Simulation summary

Compound  Space group  Functional  Volume [Å³/atom]  measured
InNb8P4Se8  P-6m2, #187  r²SCAN+rVV10  20.8  -
La4AcNi2Pd2In  P2/m, #10  DFT (r2SCAN)  25.7  -
LiAlHf2N4  Pc, #7  DFT (r2SCAN)  11.7  -
GaAl3N4  I-42m  DFT (r2SCAN)  10.7  -
NaSr6O6(O2)  Cm, #8  DFT (r2SCAN)  16.5  -
AgAlS2  Pna2_1, #33  hybrid DFT (HSE06)  21.5  AgAlS2 (P3m1): volume = 18.14 Å³/atom (diffraction)
MgCd2Te3  P4_2/mnm, #136  r²SCAN+rVV10  35.9  -
Li2Y(BH4)S2  P3, #143  r²SCAN0  12.5  -
In2AlN3  Cc, #9  r²SCAN+rVV10  13.5  -
Sr2Pb6La4V5S22  P-1, #2  r²SCAN+rVV10  22.7  -
K2CuVTe4  Fddd, #70  r²SCAN+rVV10  32.6  -
La2CuGa3  P-6m2  DFT (r2SCAN)  23.3  -
ZnSc3InGa4TiO15  C2/m  DFT (r2SCAN)  11.8  -
LiCu5Mg3Zn4Al4Se16  P1, #1  DFT (r2SCAN)  22.5  -
Sr2BiO4  Pbam, #55  r²SCAN+rVV10  16.0  -
SeO2  P2_12_12_1, #19  r²SCAN+rVV10  14.3  SeO2 (P42/mbc): volume = 14.65 Å³/atom (173 K, diffraction)
CsLa2Ti6Bi10  Fmmm, #69  r²SCAN+rVV10  27.8  -
Ca3Lu4O9  C2/m, #12  DFT (r2SCAN)  13.4  -
NaTaW3O12  C2/c, #15  SCAN  16.0  -
HfTe5  Cmcm, #63  r²SCAN+D4  34.1  volume = 32.95 Å³/atom (diffraction)
MgIn2N2  R-3m, #166  DFT (r2SCAN)  14.5  -
LiSiAsSe  Pca21  r²SCAN+rVV10  22.0  -
N-Nb2O5  C2/m, #12  rev-vdW-DF2  14.2  Nb2O5 (C2/c): volume = 11.91 Å³/atom (diffraction)
Rh2ZnTe  P4/nmm  DFT (r2SCAN)  19.5  -
C3Bi2Se2  C2/m, #12  DFT (r2SCAN)  22.9  -
BaPtGe  P-6m2, #187  DFT (r2SCAN)  26.6  BaPtGe (P213): volume = 25.59 Å³/atom (diffraction)
Pb2Sc6N3S2  R-3m, #166  DFT (r2SCAN)  16.6  -
AlGe2AsO8  Cmmm, #65  DFT (r2SCAN)  9.1  -
VSi2  Cmcm, #63  DFT (PBEsol)  12.7  VSi2 (P6422): volume = 12.82 Å³/atom (diffraction)
Mn3Al2Bi  P4/nmm, #129  DFT (r2SCAN)  18.3  -
Ta5B6  Cmmm, #65  DFT (r2SCAN)  10.6  volume = 10.61 Å³/atom (diffraction)
Fe7Co11  Cmmm, #65  DFT (r2SCAN)  11.3  -